[SevenNet-l3i5 (machine-learned potential)] La2Er2In2O in I4/mmm: ΔEf = -1.2 eV atom⁻¹
[rVV10] Ti3Al in P63/mmc (remark: doubtful: it includes the strain energy of another functional's geometry): ΔEf = -0.3 eV atom⁻¹; vs experiment: formation enthalpy -100 kJ/mol